V₇Cr (space group I4/mmm, tetragonal), +1.5% isotropic strain within the (001) plane
functional: GGA-PBEsol
volume: 13 Å^3/atom

SrMg2Zr2O7 (space group Imm2)
functional: MACE-MPA-0 (machine-learned potential)
G_H: 60.64 GPa
E_Hill: 155.3 GPa
Poisson's ratio from the Hill-averaged bulk and shear moduli: 0.281
longitudinal sound speed in the polycrystalline material: 6.685 km s⁻¹
v_t (polycrystal): 3.692 km s⁻¹
Debye temperature from elastic constants: 515.7 K

Co2CuAl (space group I4/mmm)
functional: r²SCAN
enthalpy of formation: -0.1 eV per atom

LaCoP (space group I4₁md, tetragonal), at the lattice parameters of LaRhP
functional: GGA-PBEsol
remark: without LO-TO splitting
highest-frequency Γ mode without LO–TO splitting: 263 cm-1

In₂GaP₃ (space group I4̄m2, tetragonal), under 4 GPa pressure
functional: evGW@r2SCAN
calculated minimum vertical band gap: 2.095 eV

ordered In₀.₆Al₀.₄As₀.₂Sb₀.₈ (space group R3m, rhombohedral), under 1.5 GPa pressure
functional: r²SCAN
remark: without LO-TO splitting
highest-frequency Γ mode without LO–TO splitting: 361 cm-1

LiAg₂Si (space group Fm3̄m, cubic), at the lattice parameters of LiCu₂Si
functional: r²SCAN
density of states within about 0.2 eV of the Fermi energy: 0.184 states/eV per atom
mean magnitude of the group velocity on the Fermi surface: 12.97 10⁵ m/s
isotropically averaged Drude plasma energy: 8.425 eV
direction-averaged ρλ: 9.096 10⁻¹⁶ Ω m²

Ag₂ScInBr₆ (space group R3, rhombohedral)
functional: r²SCAN
volume: 30 Å^3/atom

GePb₅C₂ (space group R3m, rhombohedral)
functional: r²SCAN
density of states within about 0.2 eV of the Fermi energy: 0.284 states/eV per atom

AgCuAl₂ (space group I4/mmm, tetragonal)
functional: HISS
calculated energy gap: 0.0 eV

Ge₄Sn₂S₄TeSe (space group Cm, monoclinic)
functional: HSE
volume: 24 Å^3/atom

PdAuCu (space group I4mm, tetragonal)
functional: SOGGA11
remark: doubtful: it relaxed to a cell whose proportions differ from the given one's by over 8%
density of states within about 0.2 eV of the Fermi energy: 0.412 states/eV per atom
mean magnitude of the group velocity on the Fermi surface: 7.207 10⁵ m/s

ordered Cd₀.₅Mg₀.₅Te (space group P4/mmm, tetragonal)
functional: DFT-LDA
min. optical phonon freq. at Γ (imag. as negative): 32.07 cm-1

CuPS3 (space group P42/mnm), at 6 GPa
functional: GGA-PBEsol
calculated energy gap: 0.8 eV
measured: CuPS3 (P42/mnm) at ambient pressure: band gap = 2.2 eV (298 K, UV-vis diffuse reflectance)

CaAuGe (space group P6₃/mmc, hexagonal)
functional: vdW-DF-cx
remark: doubtful: it includes the strain energy of another functional's geometry
enthalpy of formation: -0.7 eV per atom

Tl₂SCl₆ (space group Immm, orthorhombic), at the lattice parameters of K₂SCl₆
functional: HSE
calculated energy gap: 2.9 eV